Calculated properties

PBE+U run on F₁₀Lu₂MnSr in I4/mmm, No. 139 finished: atomic volume = 12.8 Å3/atom
rVV10 run on Ge3HfTi2O9 in P4mm finished: atomic volume = 13.3 Å3/atom
revTPSS run on vacancy-ordered double perovskite cesium hexachlorozirconate finished: atomic volume = 33.5 Å3/atom; vs observed: volume 31.50 Å³/atom (diffraction)
PET-OMat-S (machine-learned potential) run on MgCuO2 in Amm2 finished: atomic volume = 11.2 Å3/atom
rSCAN run on Sb in P63/mmc finished: atomic volume = 27.2 Å3/atom; vs observed: volume 25.11 Å³/atom (diffraction)
SevenNet-0 (machine-learned potential) run on Co₄Mn₃P₄W in Pm, No. 6, +0.75% biaxial strain parallel to (100) finished: atomic volume = 11.6 Å3/atom
PBE run on GeNi₃Si₃Ta in Pm, No. 6 finished: atomic volume = 13.7 Å3/atom
PET-OMAD-S (machine-learned potential) run on B₂NSb in R3m, No. 160 finished: atomic volume = 11.8 Å3/atom
r2SCAN run on hexagonal-diamond germanium finished: atomic volume = 22.9 Å3/atom; vs observed: Ge (Fd-3m): volume 22.64 Å³/atom (298 K, diffraction)
MS2 run on theta-tantalum mononitride in P6̄m2, No. 187 finished: atomic volume = 10.7 Å3/atom; vs observed: volume 10.78 Å³/atom (diffraction)
r2SCAN run on O₉Pb₃Ti₂Zr in Pmm2, No. 25, +3% biaxial strain parallel to (010) finished: atomic volume = 14.1 Å3/atom
PBE+D3(BJ) run on FeS₄Ta in P6̄m2, No. 187, -1.5% biaxial strain parallel to (0001) finished: atomic volume = 16.9 Å3/atom
PBE+D4 run on BaCl₂F₂Hg in R3̄m, No. 166 finished: atomic volume = 26.1 Å3/atom
LDA run on GaInSb₂ in P3m1, No. 156, -2.4% biaxial strain parallel to (101̄0) finished: atomic volume = 29.8 Å3/atom
MACE-MPA-0 (machine-learned potential) run on Cu2In2SSe3 in C2 finished: atomic volume = 24.5 Å3/atom
MACE-MPA-0 (machine-learned potential) run on CdMg₂O₄Zn in P4mm, No. 99 finished: atomic volume = 11.1 Å3/atom
PBEsol run on Ge₄TiV in F222, No. 22, uniaxial strain ε = +3% along [010] finished: atomic volume = 15.2 Å3/atom
PBE run on PbZrO₃ (lead zirconium oxide) in Amm2, No. 38 finished: atomic volume = 14.9 Å3/atom; vs observed: volume 14.36 Å³/atom (diffraction)
SevenNet-l3i5 (machine-learned potential) run on NbMoN2 in P3m1 finished: atomic volume = 10.7 Å3/atom
r2SCAN run on CdGa₂Li in P2/m, No. 10 finished: atomic volume = 17.7 Å3/atom
PBEsol run on Br₆CdCs₂Pb in P4/mmm, No. 123, +3% biaxial strain parallel to (100) finished: atomic volume = 38.8 Å3/atom
GFN1-xTB (tight binding) run on AlGaPAs in C2 finished: atomic volume = 22.2 Å3/atom
rev-vdW-DF2 run on Ge₂Sc₂Te₅ in P3̄m1, No. 164 finished: atomic volume = 28.5 Å3/atom
PET-OMAD-S+D3(BJ) (machine-learned potential) run on InGaZnO₄ (IGZO) in R3m, No. 160, +1.5% biaxial strain parallel to (0001) finished: atomic volume = 11.7 Å3/atom